Calculated properties

According to DFT (r2SCAN), rhombohedral Zr2Si3C4Ge (R3m, rhombohedral) (under 6 GPa pressure) (remark: doubtful: two programs disagree under PBEsol) has a lattice parameter c of 42.55 Å. At the hybrid DFT (HSE06) level, tetragonal NaAgCdGeSe4 (I-4, tetragonal) (+1% [100] uniaxial strain) shows a lattice parameter c of 10.68 Å, a crystal density of 4.720 g cm⁻³, an average nearest-neighbor distance of 2.509 Å, a shortest Cd–X distance (X in the first shell) of 2.665 Å, a d_max from Cd to its first coordination shell of 2.668 Å and an average strain perpendicular to the loading direction of -0.436 %. According to DFT (r2SCAN), rhombohedral MgFeF6 (R-3, rhombohedral) has a lattice parameter c of 13.21 Å, a crystal density of 3.340 g cm⁻³ and an average nearest-neighbor distance of 1.852 Å. According to r2SCAN+D3(BJ), rhombohedral titanium nitride bromide (TiNBr) (R-3m, rhombohedral) (-1% [11-20] uniaxial strain) has a lattice parameter c of 28.45 Å, a crystal density of 4.908 g cm⁻³, an average nearest-neighbor distance of 2.249 Å, a shortest Ti–X distance (X in the first shell) of 2.004 Å, a d_max from Ti to its first coordination shell of 2.018 Å and an average strain perpendicular to the loading direction of 0.298 %. According to HSE06+D3, triclinic sulfur(IV) oxide (SO2) (P1, triclinic) has a lattice parameter c of 6.191 Å, a crystal density of 1.796 g cm⁻³, an average nearest-neighbor distance of 1.422 Å, a shortest S–X distance (X in the first shell) of 1.420 Å and a d_max from S to its first coordination shell of 1.426 Å. Measurements on SO2 (phase not stated) find a density of 1.9 g/cm³. According to hybrid DFT (HSE06), rhombohedral Cs3Au3P2 (R-3m, rhombohedral) (+1.5% [11-20] uniaxial strain) has a lattice parameter c of 20.28 Å, a crystal density of 6.494 g cm⁻³, an average nearest-neighbor distance of 2.861 Å, a shortest Au–X distance (X in the first shell) of 2.386 Å, a d_max from Au to its first coordination shell of 2.387 Å and an average strain perpendicular to the loading direction of -0.437 %. At the r2SCAN+D3(BJ) level, monoclinic zirconium(IV) molybdate (ZrMo2O8) (C2/m, monoclinic) (remark: doubtful: two programs disagree under rVV10) shows a lattice parameter c of 5.490 Å. According to DFT (r2SCAN), monoclinic BaSr4N2Se2 (C2/m, monoclinic) (remark: doubtful: two programs disagree under PBEsol) has a lattice parameter c of 8.097 Å. At the DFT (r2SCAN) level, tetragonal Li2CdSnTe4 (I-42m, tetragonal) (remark: doubtful: two programs disagree under PBEsol) shows a lattice parameter c of 12.93 Å. According to DFT (r2SCAN), SnSi3 (P-4m2) (-1.5% uniaxial strain along [100]) has a lattice parameter c of 5.783 Å, a crystal density of 3.635 g cm⁻³, an average nearest-neighbor distance of 2.428 Å, a shortest Si–X distance (X in the first shell) of 2.381 Å, a d_max from Si to its first coordination shell of 2.560 Å and an average strain perpendicular to the loading direction of 0.308 %. According to HSE06+D3, HF (Cmc21) (at 1 GPa) has a lattice parameter c of 4.055 Å, a crystal density of 2.033 g cm⁻³, an average nearest-neighbor distance of 0.984 Å and a d_avg (F site to first-shell neighbours) of 0.984 Å. As measured, HF (solid, Cmc21) at ambient pressure has a density of 1.653 g/cm³ (179.4 K). According to DFT (r2SCAN), AlB2-type ZrB2 (P6/mmm) (+1% biaxial strain in the (10-10) plane) has a lattice parameter c of 3.588 Å, a crystal density of 5.971 g cm⁻³, an average nearest-neighbor distance of 2.066 Å, a shortest Zr–X distance (X in the first shell) of 2.559 Å, a d_max from Zr to its first coordination shell of 2.570 Å and a relative change in the (10-10) interplanar spacing of -0.283 %. When unstrained ZrB2 (AlB2-type hexagonal (C32), P6/mmm) is measured, a = 3.167, c = 3.531 Å (ceramic, X-ray diffraction). When unstrained ZrB2 (hexagonal, P6/mmm) is measured, the density is 6.09 g/cm³ (from X-rays).